| crystal | symmetry | case | experimental value | functional | result |
|---|---|---|---|---|---|
| Zn$_2$Rh | I4/mmm, #139 | - | - | r2SCAN | calculated bandgap 0.00 eV |
| thorium oxysulfide | P4/nmm, #129 | - | volume 17.62 Å³/atom (100 K, diffraction) | r2SCAN | cell volume per atom 17.9 Å3/atom |
| ReCs$_2$I$_6$ | Fm$\bar{3}$m, #225 | - | - | HSE06 | calculated bandgap 2.05 eV |
| BiLaO$_3$ | P2$_1$/c, #14 | - | - | r2SCAN | magnetic moment 0.00 μB per atom |
| PaLaN$_2$Se | I4mm, #107 | - | - | HSE06 | calculated bandgap 2.44 eV |
| Ag$_2$Sr | Imma, #74 | - | - | PBEsol | minimum eigenvalue of the electron-phonon resistivity tensor ρ$_e$-ph at 300 K 7.57 μΩ cm; electrical resistivity anisotropy ratio (max/min) 1.57; phonon-limited electrical resistivity at 77 K from the Ziman formula 1.97 μΩ cm; relative temperature coefficient of the electron-phonon resistivity, d(ln ρ)/dT, at 300 K 0.34 % per K; electron mean free time in the Drude model at 300 K 25.4 fs; unscreened plasma energy ħω_p calculated with the PBEsol functional 4.53 eV |
| PaLuO$_4$ | I4$_1$/amd, #141 | - | - | DD-r²SCANH with spin-orbit coupling | calculated bandgap 4.75 eV |
| Sn$_2$Hg$_3$K$_2$F$_{12}$ | C2/m, #12 | gap: HSE06, wavelength: 589, thickness: 500 | - | r2SCAN | calculated Kane energy E$_P$ of the lowest direct interband transition 2.63 eV |